Calculated properties

Calculations on V_{Ga}⁰ (site 1 of 3) in orthorhombic Ga₅Al₂As₇ (space group Imm2) (simulation box of 28 atoms) with GGA-PBEsol (remark: doubtful) yield a computed largest energy gap near the Fermi level of 0.379 eV.
Calculations on TiHfPd6 (space group P4/mmm) with r²SCAN yield a lattice parameter a of 3.940 Å, a unit-cell parameter c of 7.876 Å, a volumetric mass density of 11.75 g/cm3, an average nearest-neighbor distance of 2.765 Å and an average distance from Ti to its 12 nearest neighbors of 2.767 Å.
Calculations on the orthorhombic NiCu₅ (010) surface (space group Amm2) (7.5 Å thin film) with GGA-PBEsol yield an electronic DOS in a window of about ±0.2 eV centered on the Fermi energy of 0.453 states/eV per atom.
Calculations on cubic barium dysprosium niobate (space group Fm3̄m) with r²SCAN yield an electronic DOS in a window of about ±0.4 eV centered on the Fermi energy of 0.420 states/eV per atom, a spin polarization near the Fermi level of -100 % and a highest spin magnetic moment among all atomic sites of 4.896 μ_B.
Calculations on Ga_{Ti} (site 2 of 2) in rhombohedral La₄Ti₃O₁₂ (space group R3̄) (1 in every 6 substituted) with HSE yield a computed largest energy gap near the Fermi level of 3.950 eV, a computed electronic gap between occupied and empty levels of 0.286 eV, a net spin magnetic moment per cell of 1 μ_B and a highest spin magnetic moment among all atomic sites of 0.236 μ_B. In experiments on undoped La4Ti3O12 (R-3), the band gap is 3.95 eV (powder, diffuse reflectance onset).
Calculations on Ta_{Pd}⁰ in tetragonal Ta₂Nb₅Pd (space group I4/mmm) (32-atom supercell, referenced to the pure elements) with HSE (remark: doubtful: it includes the strain energy of another functional's geometry) yield a ΔE_f of 0.4 eV.
With HSE, we obtain for the tetragonal silver aluminum diselenide (101) surface (space group P4₂/m) (8.6 Å thin film) a computed lowest direct bandgap of 3.534 eV. As measured, bulk AgAlSe2 (I-42d) has a band gap of 2.55 eV.
Calculations on Al_{Pt} (site 2 of 2) in monoclinic HfPt₃S₈ (space group C2/m) (1 in every 9 substituted) with vdW-DF-cx yield a computed largest energy gap near the Fermi level of 0.499 eV and a computed electronic gap between occupied and empty levels of 0.000 eV.
Calculations on O_{N} in tetragonal InAl₂NP₂ (space group I4̄m2) (1 in every 5 substituted) with r2SCAN+D3(BJ)-ATM yield a computed largest energy gap near the Fermi level of 0.559 eV and a computed electronic gap between occupied and empty levels of 0.000 eV.
With r²SCAN, we obtain for La_{Ca} in monoclinic SrCaO₄ (space group C2) (1 in every 9 substituted) a net spin magnetic moment per cell of 1 μ_B and a highest spin magnetic moment among all atomic sites of 0.521 μ_B.
With r²SCAN, we obtain for Mg_{Zn}⁰ in orthorhombic Sr₅MgZn₂ (space group Fmmm) (simulation box of 32 atoms) an average displacement of first-nearest-neighbor atoms away from the defect site of 0.083 Å and a maximum host-atom displacement of 0.151 Å.
Calculations on orthorhombic ZnVO₃ (space group Cmcm) with HSE yield a ΔE_f of -2.2 eV per atom.
With HSE, we obtain for the rhombohedral LaPt₄Zn₂Al (101̄0) surface (space group R3̄m) (3.7 Å thin film) an electronic DOS in a window of about ±0.2 eV centered on the Fermi energy of 0.248 states/eV per atom.
With GGA-PBEsol, we obtain for the (10-10) surface of TiVInC (space group P63mc) (13.2 Å film) an electronic DOS in a window of about ±0.2 eV centered on the Fermi energy of 0.733 states/eV per atom, a spin polarization near the Fermi level of 3.34 % and a highest spin magnetic moment among all atomic sites of 0.806 μ_B.
Calculations on Cl_{Te} (next to 2 Cd and 2 Mg) in tetragonal Mg₃CdTe₄ (space group P4̄m2) (1 in every 16 substituted) with HSE yield a computed largest energy gap near the Fermi level of 2.121 eV and a computed electronic gap between occupied and empty levels of 0.000 eV. When Mg3CdTe4 (alloy, F-43m) is measured, the band gap is 2.8 eV (film).
With GGA-PBEsol, we obtain for TbNi2B2C (space group I4/mmm) a magnetization M of 1.0 Bohr magnetons per atom.
With r2SCAN+D3(BJ), we obtain for orthorhombic Cs₄CuAg₃O₄ (space group Fmm2) a ΔE_mix vs. I4/mmm CsAgO and I4/mmm CsCuO of -0.371 meV atom⁻¹.
Calculations on rock-salt AlP (space group Fm-3m) with rSCAN yield a computed E_gap of 0.0 eV. Experimentally, AlP (phase not stated) has a band gap of 2.5 eV (rounded value).
Calculations on orthorhombic RbUAuSe₃ (space group Cmcm) with r2SCAN+SOC (remark: doubtful: the run may have ended in a false, metastable or unconverged electronic or spin state) yield an electronic DOS in a window of about ±0.4 eV centered on the Fermi energy of 0.342 states/eV per atom and a largest magnitude of the atomic orbital moment μ_L of 1.035 μ_B.
With OFR2, we obtain for rhombohedral LaBiPbSnO₆ (space group R3) an electron effective mass of 0.83 m_e.
Calculations on Au_{Mg} in tetragonal Mg₂ZrO₄ (space group I4₁/amd) (1 in every 8 substituted) with r2SCAN+D3(BJ)-ATM yield a net spin magnetic moment per cell of 1 μ_B and a highest spin magnetic moment among all atomic sites of 0.525 μ_B.
With BEEF-vdW, we obtain for the ilmenite-type zinc metastannate (112̄0) surface (space group R3̄) (10.6 Å thin film) an ionization energy of 7.3 eV.
With r2SCAN+rVV10, we obtain for cubic AgCuSn (space group F4̄3m) an electronic DOS in a window of about ±0.4 eV centered on the Fermi energy of 0.351 states/eV per atom.
Calculations on Rhᵢ⁰ in trigonal CaRh₂O₆ (space group P3̄1m) (simulation box of 27 atoms) with OFR2 yield an electronic DOS in a window of about ±0.4 eV centered on the Fermi energy of 0.532 states/eV per atom, a spin polarization near the Fermi level of -13.51 %, a net spin magnetic moment per cell of 8.76 μ_B and a highest spin magnetic moment among all atomic sites of 0.847 μ_B.
Calculations on the orthorhombic Mg₅ZnGa₆ (001) surface (space group Immm) (12.7 Å thin film) with r²SCAN (remark: doubtful) yield a work function of 3.8 eV.
With TASK, we obtain for a sheet of monoclinic RhTeBr (space group C2/m) (3-layer slab) an ionization energy of 5.2 eV.
With HSE, we obtain for Mg_{Al}⁰ in trigonal Mg₃Pd₄Al₂ (space group P3̄m1) (simulation box of 36 atoms) an electronic DOS in a window of about ±0.4 eV centered on the Fermi energy of 0.320 states/eV per atom.
With GGA-PBEsol, we obtain for W_{Mo}⁰ in a sheet of WMo₂O₈ (simulation box of 33 atoms) an electronic DOS in a window of about ±0.4 eV centered on the Fermi energy of 0.278 states/eV per atom.
With r²SCAN, we obtain for Li substituting for Mg (next to 10 Mg and 2 Sb) in Mg14SiSb (space group P-6m2) (7.14% Li) (remark: doubtful: the average over energy may be far from the value at the Fermi level itself, and can even change the other way) an electronic DOS in a window of about ±0.4 eV centered on the Fermi energy of 0.341 states/eV per atom.
With HISS, we obtain for the orthorhombic Ta₂NbWRu₂ (100) surface (space group Cmmm) (8.9 Å thin film) a work function of 4.8 eV.
Calculations on Al substituting for Si (site 2 of 3) in Ca2Ir3PtSi4 (space group C222) (1 in 12) with r2SCAN+SOC yield an electronic DOS in a window of about ±0.4 eV centered on the Fermi energy of 0.423 states/eV per atom.
With HSE, we obtain for tetragonal MgHfPt₂Sb₂ (space group I4̄2d) (remark: doubtful: it includes the strain energy of another functional's geometry) a ΔE_f of -1.1 eV per atom.